First-principles data

crystal, space group, case, functional, result, experimental value
MgZn2O3, #156, -, r2SCAN, theoretical bandgap energy 1.77 eV, "MgZn2O3 (alloy, P63mc): band gap 3.99 eV (film, optical transmission)"
CsBr2F, #123, "under biaxial strain of +3% in the (001) plane, other dimensions fixed", r2SCAN, strain energy Es 5.105 meV per atom; average in-plane stress (tensile positive) 0.856 GPa, -
B3 BeTe, -, (001) in-plane biaxial strain of +2.25%, PET-OMAD-S (machine-learned potential), strain energy Es 6.810 meV per atom; average in-plane stress (tensile positive) 2.142 GPa, -
Na2In, #140, -, PBEsol, D_calc 2.865 g/cm³; average distance from each atom to its closest neighbor 3.191 Å; unit cell dimension a 7.945 Å; lattice constant c 5.905 Å; average distance from the In site to its 10 nearest neighbors 3.239 Å, -
antifluorite Li2O, -, (111) in-plane biaxial strain of -1.2%, PBE+D3, strain energy Es 1.589 meV per atom; average in-plane stress (tensile positive) -2.531 GPa, -
zincblende SiC, -, -2% [001] uniaxial strain, PBEsol, theoretical Eg (direct) 4.421 eV, "unstrained SiC (3C, F-43m): smallest direct gap 6.0 eV (298 K)"
rocksalt LiF, -, -, LDA, bulk modulus 87 GPa, "bulk modulus 66.5 GPa (isothermal, static compression)"
fcc Ca, #225, -, PBE+D4, "mean density of states in a window of roughly ±0.2 eV centred on EF 1.300 states/eV per atom; average Fermi velocity 3.770 10⁵ m/s; polarization-averaged intraband plasma energy 4.173 eV; bulk resistivity × MFP, directional mean 12.03 10⁻¹⁶ Ω m²", -
rock-salt YAs, Fm-3m, -3% biaxial strain in the (001) plane, PBEsol, atomic volume 22.5 A^3/atom, unstrained YAs (Fm-3m): volume 24.21 Å³/atom (diffraction)
cubic perovskite CsCaF3, #221, -, PBEsol, unit cell dimension a 4.497 Å; D_calc 4.201 g/cm³; average distance from each atom to its closest neighbor 2.435 Å; shortest Ca–X distance (X in the first shell) 2.248 Å; largest Ca–ligand distance in the first coordination shell 2.248 Å, "a = 4.523 Å (cubic perovskite, X-ray powder diffraction)"
fluorite-type LuH2, #225, -, PET-OMAD-S (machine-learned potential), atomic volume 10.2 A^3/atom, volume 10.62 Å³/atom (diffraction)
BaAlSiH, P3m1, -0.8% uniaxial strain along [0001], PBE0@PBE, theoretical Eg (direct) 2.291 eV, -
c-BN, -, "+3% uniaxial deformation along [110], cell otherwise fixed", PBEsol, strain energy Es 14.40 meV per atom; stress along the uniaxial loading direction (positive for tension) 25.57 GPa, -
InGaN2, #156, "under biaxial strain of +2.4% in the (0001) plane, other dimensions fixed", GLLB-SC, average electron effective mass 0.08 m_e, -
Pt2Al3, #164, -, PBE, heat of formation -0.99 eV per atom, formation enthalpy -475 kJ/mol (quoted from the de Boer and Pretorius compilations)
B11 TiAu, P4/nmm, -, PBEsol, D_calc 12.38 g/cm³; average distance from each atom to its closest neighbor 2.702 Å; unit cell dimension a 3.305 Å; lattice constant c 6.017 Å; average distance from the Au site to its 12 nearest neighbors 2.911 Å, "a = 3.335, c = 6.028 Å"
Al4AsN3, #215, -, PBEsol, atomic volume 13.0 A^3/atom, -
ZrSiC2, #160, -, PET-MAD-S 1.6+D3(BJ) (machine-learned potential), bulk modulus 159 GPa, -
Ga2PSb, P-4m2, -, PBEsol, D_calc 5.039 g/cm³; average distance from each atom to its closest neighbor 2.459 Å; unit cell dimension a 4.078 Å; lattice constant c 5.790 Å; average distance from the Sb site to its 4 nearest neighbors 2.593 Å, -
ZnTe, #216, +3% [111] uniaxial strain, GW (G₀W₀@PBE), theoretical bandgap energy 2.06 eV, unstrained ZnTe (F-43m): band gap 2.39 eV (2 K)
Mg4Se3S, #221, -, r2SCAN, heat of formation -1.50 eV per atom, -
CuPt-ordered GaAlAs2, #160, -, PBEsol, atomic volume 22.8 A^3/atom, -
TiGa2, #191, -, r2SCAN, theoretical bandgap energy 0.00 eV, -
α-LiAlO2, #166, -4.5% [0001] uniaxial strain, rigid-ion Morse (force field), atomic volume 7.7 A^3/atom, unstrained LiAlO2 (P41212): volume 10.52 Å³/atom (diffraction)